First-principles data

| crystal | space group | system | theory | remark | result | measured |
|---|---|---|---|---|---|---|
| HfNbSe2Te2 | C2/m | +1% biaxial strain in the (100) plane | r2SCAN+rVV10 | - | length of lattice vector a 14.59 Å; cell length b 3.726 Å; length of lattice vector c 6.520 Å; mass density 7.096 g/cm3; average distance from each atom to its closest neighbor 2.701 Å; shortest Nb–X distance (X in the first shell) 2.638 Å | - |
| rutile SnO2 | P42/mnm | +2.25% shear strain between [110] and [001] | HSE06 | doubtful: two programs disagree under PBEsol | calculated electronic band gap 2.90 eV | SnO2 (P42/mnm): band gap 3.6 eV (n-type) |
| In₂B₂NAs₃ | #38 | at 6 GPa | PBEsol | doubtful | DOS near EF (about ±0.2 eV) 0.437 states/eV per atom | - |
| Ni₂Au₃Ba | #191 | - | r2SCAN+rVV10 | - | V/N 18.7 Å^3/atom | - |
| ordered TiNi₂Al₀.₅Ga₀.₅ | #123 | - | PET-OMat-S (machine-learned potential) | - | elastic tensor component C44 70.55 GPa; Poisson's ratio (Hill) 0.371; polycrystalline P-wave velocity 5.633 km s⁻¹; aggregate shear-wave velocity VS 2.552 km s⁻¹; elastic-constant Debye temperature TD 365.2 K | - |
| Sc6ZnS2 | P-6 | - | PBEsol | - | V/N 18.3 Å^3/atom | - |
| Tl₂Te₅ | #12 | - | BLYP | doubtful: it includes the strain energy of another functional's geometry | E_f -0.05 eV atom⁻¹ | - |
| Rb2TeO2F4 | I4/m | -2.25% uniaxial strain along [100], other dimensions held | PBEsol | - | median photon energy of the optical transitions 11.06 eV; elastic strain energy 1.285 meV/atom; σ (uniaxial, tension positive) -0.535 GPa | - |
| Ag | I4/mmm | - | LDA | - | V/N 16.1 Å^3/atom | Ag (Fm-3m): volume 16.87 Å³/atom (diffraction) |
| TaZnCd2In3 | C2/m | on the lattice of VZnCd2In3 | r²SCAN | - | average distance from each atom to its closest neighbor 2.922 Å; avg. NN distance at the Ta site (12 neighbors) 2.964 Å | - |
| GaTiBr₆ | #148 | - | SevenNet-l3i5 (machine-learned potential) | - | modulus of rigidity (Hill average) 13.11 GPa; isotropic Young's modulus in the Voigt–Reuss–Hill (VRH) scheme 32.25 GPa; elastic tensor component C11 32.98 GPa; elastic tensor component C12 7.23 GPa; elastic tensor component C13 14.43 GPa; elastic tensor component C33 46.48 GPa | - |
| CsCl-type AlPd | - | under uniaxial strain of +0.5% in the [111] direction | r²SCAN | - | V/N 14.2 Å^3/atom | - |
| WTaSi₃C₅ | #156 | - | RPA@PBEsol | doubtful: it includes the strain energy of another functional's geometry | E_f 0.03 eV atom⁻¹ | - |
| PdNiV₆ | #200 | - | SevenNet-l3i5 (machine-learned potential) | without LO-TO splitting | maximum zone-center phonon frequency (no LO-TO splitting) 229 cm⁻¹ | - |
| MnFe4Pt15 | P4/mmm | - | r²SCAN | - | V/N 14.8 Å^3/atom | - |
| ordered FrNa₀.₅Li₀.₅Se | #115 | - | PET-MAD-S 1.6 (machine-learned potential) | - | V/N 32.8 Å^3/atom | - |
| Zn₆NiMn | #139 | - | LDA | - | calculated electronic band gap 0.00 eV | - |
| ε-Ti2N | P42/mnm | - | HSE06 | - | DOS near EF (about ±0.2 eV) 0.356 states/eV per atom | - |
| PtSn4-type Sn₄Ir | - | under uniaxial strain of -2% in the [001] direction | vdW-DF2 | doubtful | DOS near EF (about ±0.2 eV) 0.379 states/eV per atom | - |
| Mo7Co | Im-3m | - | PBEsol | - | DOS near EF (about ±0.2 eV) 0.970 states/eV per atom; spin polarisation near the Fermi level -2.27 %; largest on-site spin moment 1.295 μ_B | - |
| TaS₂ | #160 | at 6 GPa | BEEF-vdW | - | elastic tensor component C13 27.42 GPa; elastic tensor component C33 110.7 GPa; elastic tensor component C44 23.55 GPa; Poisson's ratio (Hill) 0.274 | - |
| FeRuP₂ | #11 | (001) plane strained biaxially by +0.5% | PBEsol | - | DOS near EF (about ±0.2 eV) 0.466 states/eV per atom; spin polarisation near the Fermi level -31.60 %; largest on-site spin moment 0.307 μ_B; elastic strain energy 0.717 meV/atom; average in-plane stress (tensile positive) 1.931 GPa | - |
| VSn2PtSe8 | P3m1 | +1.6% uniaxial strain along [0001], other dimensions held | HSEsol | - | largest on-site spin moment 1.542 μ_B | - |
| ZnNiRhHf | #119 | - | OFR2 | - | calculated electronic band gap 0.00 eV | - |